DFT results

BiMg2N in R-3m, rhombohedral, neutral native bismuth interstitial, supercell size: 28 atoms, reference: pure elements by GGA-PBEsol -> energy of formation 5.32 eV
ordered Mg0.25Cd0.25Zn0.5Se in Pmm2, orthorhombic, beryllium on the magnesium site, 1/4 substitution by r²SCAN -> calculated largest energy gap near the Fermi level 1.829 eV, calculated energy gap between occupied and unoccupied states 1.829 eV
InAuPd in R-3m, rhombohedral, (11-20) face, 8.8 Å slab by HSEsol+SOC -> calculated energy gap 0.00 eV
Zr3Ti2Zn, (110) film, about 9 Å thick, with V for the outermost Ti by HSE12s -> work function φ 3.95 eV
Ba6IrPt2 in R-3, Ag substituting for Ir, 1 in 4 by r²SCAN -> ΔE_sub -0.11 eV
Sr2Cu2ZnO2Se2 in I4/mmm, As substituting for Se, 25% As by r²SCAN+D4 -> calculated largest energy gap near the Fermi level 1.232 eV, calculated energy gap between occupied and unoccupied states 0.000 eV; vs experiment: undoped Sr2Cu2ZnO2Se2 (I4/mmm): band gap = 2.2 eV
ZrAg4, (110) film, about 14 Å thick ({210} on the underlying cubic axes) by vdW-DF-cx -> density of states within about 0.2 eV of the Fermi energy 0.414 states/eV per atom
PdV4 in Fmmm, orthorhombic by MEAM (force field) -> Hill shear modulus 49.18 GPa, VRH Young's modulus 134.6 GPa, Poisson's ratio (Hill) 0.368, polycrystalline longitudinal elastic wave velocity v_l 5.680 km s⁻¹, transverse wave speed c_T in a polycrystalline solid 2.596 km s⁻¹, Debye temperature Θ_D from the average sound velocity 360.5 K
Ni4Ta3 in I4/mmm, tetragonal, (100) face, 6.3 Å slab by MACE-MPA-0 (machine-learned potential) -> surface formation energy 2.52 J m-2
Ti3Ta5C8 in C2/m, monoclinic, neutral carbon vacancy (site 3 of 3), supercell size: 32 atoms, reference: pure elements by HSE06 (remark: doubtful: it includes the strain energy of another functional's geometry) -> energy of formation 0.72 eV
In3AuPd5 in P63/mcm, hexagonal, zinc on the palladium site (14-fold site), 1/20 substitution by AM05 (remark: doubtful: it includes the strain energy of another functional's geometry) -> ΔE_sub 0.11 eV
ordered Sn0.2Ge0.8Se0.8Te0.2 in Cm, monoclinic, neutral native tellurium interstitial, supercell size: 30 atoms, reference: pure elements by PET-OMAD-S (machine-learned potential) -> energy of formation 1.61 eV
lithium hexafluorozirconate in P-31m, trigonal, (11-20) face, 10.0 Å slab by r²SCAN+D3(BJ)-ATM -> EA 2.18 eV
V7Nb7Ta7C12P2 in P1, triclinic, closely spaced impurity pair by r²SCAN -> minimum P–P separation 2.564 Å
Mo2TaSi6 in C2/m, monoclinic, (100) face, 17.8 Å slab by r²SCAN+rVV10 -> work function φ 4.96 eV
CoNi7 in Fm-3m by OFR2 -> density of states within about 0.4 eV of the Fermi energy 1.311 states/eV per atom, spin polarisation near the Fermi level -72.83 %, largest local spin magnetic moment μ_spin 1.750 μ_B
Zn2MgSSe2 in P3m1, trigonal, (11-20) face, 6.0 Å slab by optPBE-vdW (remark: doubtful: it includes the strain energy of another functional's geometry) -> surface formation energy 0.52 J m-2
YTaO4 in I41md, (110) surface, 12.2 Å film by vdW-DF-cx -> EA 3.29 eV
ordered Zr0.25Ti0.75Sb0.5P0.5 in P3m1, trigonal, neutral titanium on the antimony site (next to 6 Ti), supercell size: 32 atoms, reference: pure elements by r²SCAN+rVV10 (remark: doubtful: it includes the strain energy of another functional's geometry) -> energy of formation 3.93 eV
Ni5Nb in F-43m, cubic, vanadium on the niobium site, 1/4 substitution by GGA-PBEsol -> ΔE_sub 1.13 eV
B8N3P4As in Pmm2, orthorhombic, aluminum on the boron site (site 1 of 6), 1/32 substitution by HSE06 -> calculated largest energy gap near the Fermi level 0.598 eV, calculated energy gap between occupied and unoccupied states 0.598 eV
Al2PdPt2Zr3Mg in Amm2, orthorhombic by r²SCAN+SOC -> density of states within about 0.2 eV of the Fermi energy 0.506 states/eV per atom
V4Pd5 in I4/mmm by MACE-MPA-0 (machine-learned potential) (remark: without LO-TO splitting) -> highest-frequency Γ mode without LO–TO splitting 231 cm⁻¹
ordered InP0.2As0.4Sb0.4 in I-4m2, tetragonal, (100) face, 4.4 Å slab by HSE06 -> calculated energy gap 1.52 eV